## Te2SeSO8 in Cm, monoclinic, under uniaxial strain of +1% in the [010] direction
MN15 results
calculated E_g: 5.94 eV

## bismuth manganite (BiMnO3) in R3, rhombohedral
HSE06 results
remark: not the ground state
calculated E_g: 1.34 eV
observed: BiMnO3 (monoclinic distorted perovskite, C2/c): band gap = 0.9 eV (powder, soft X-ray emission and absorption)

## Ga2AuAgSe4 in I-4, tetragonal, under uniaxial strain of +2.25% in the [100] direction
HSE06 results
calculated E_g: 0.80 eV

## Sr6SiGeO2 in P4/mmm
HSE06 results
calculated E_g: 0.26 eV

## ZnPb2Ge2O7 in P-421m, tetragonal, P = 6 GPa
r2SCAN results
calculated E_g: 2.58 eV

## Ce3Ni2B2N3 in I4/mmm, +0.5% biaxial strain in the (001) plane
HISS results
calculated E_g: 0.00 eV

## AsNS2F6 in C2/m, at 4 GPa
HSE06+D3 results
calculated E_g: 3.20 eV

## Sc4RhCo2Hg in R-3m, -1.2% biaxial strain in the (0001) plane
HSE12 results
calculated E_g: 0.00 eV

## ordered Cd0.5Hg0.5S0.25Te0.75 in P3m1, trigonal, (0001) plane strained biaxially by +1%
HSE06 results
calculated E_g: 0.28 eV

## Y5O7 in C2/m, monoclinic, under uniaxial strain of +1.5% in the [010] direction
HISS results
calculated E_g: 0.00 eV

## Cu7Rh in P-6m2, hexagonal, P = 7.5 GPa
r2SCAN results
calculated E_g: 0.00 eV

## ordered MoTe1.25S0.75 in Cm, monoclinic, under +1.5% shear between [001] and [010]
r²SCAN+rVV10 results
calculated E_g: 0.74 eV

## Ru2ZrN in P4/nmm, tetragonal, in the unit cell of ZrNb2N
PBEsol+SOC results
calculated E_g: 0.00 eV

## Mg2TaPt4Si3 in P-4m2
HSE06 results
calculated E_g: 0.00 eV

## Sn2Ta in P6222, hexagonal
HSE06 results
calculated E_g: 0.00 eV

## Pb2SnZr3O9 in Cmmm
WC results
calculated E_g: 2.07 eV

## Cu4BaP2 in R-3m, rhombohedral, (0001) plane strained biaxially by -3%
HSE06 results
calculated E_g: 0.00 eV

## SnGaCuSe4 in Imma, orthorhombic
HSE06 results
calculated E_g: 0.71 eV
observed: SnGaCuSe4 (tetragonal): band gap = 1.42 eV

## ordered Sn2ZnS1.5Se1.5 in C2/m, monoclinic
vdW-DF-cx results
calculated E_g: 0.00 eV

## Hg5Ta in P4/mmm, tetragonal
r2SCAN results
remark: doubtful: it relaxed to a cell whose proportions differ from the given one's by over 8%
calculated E_g: 0.00 eV

## ZrAg2MgSe4 in I-4, tetragonal, (001) plane strained biaxially by +3.6%
HSE06 results
calculated E_g: 2.50 eV

## ZnCd2S2Te in P3m1, trigonal, under uniaxial strain of -0.75% in the [1-100] direction
r²SCAN+rVV10 results
calculated E_g: 0.00 eV

## AgCs2GeBr5Cl in I4mm, tetragonal, in the unit cell of Cs2AgPbBr5Cl
HSE03 results
calculated E_g: 0.00 eV

## Ag2SiTe3 in Cc, monoclinic
B1WC results
calculated E_g: 1.12 eV

## Pt5Mo3 in P4/mmm, tetragonal
BEEF-vdW results
calculated E_g: 0.00 eV

## Al3O in P6322, hexagonal, in the unit cell of Sc3O
r2SCAN results
calculated E_g: 0.00 eV

## WVS4 in C2/m, monoclinic
LDA results
calculated E_g: 0.00 eV

## VFeCoGa in F-43m
PBEsol+DMFT results
calculated E_g: 0.00 eV

## WCuPb2O6 in C2/m, monoclinic
HSE06 results
calculated E_g: 2.19 eV

## CaMn2As2 in P4/nmm
HSE06 results
remark: not the ground state
calculated E_g: 0.00 eV

## Lu3CuSnSe7 in P63
TM results
calculated E_g: 1.11 eV

## C2H6N10S2 in P-1, triclinic, P = 1.5 GPa
r²SCAN+D3(BJ)-ATM results
calculated E_g: 2.41 eV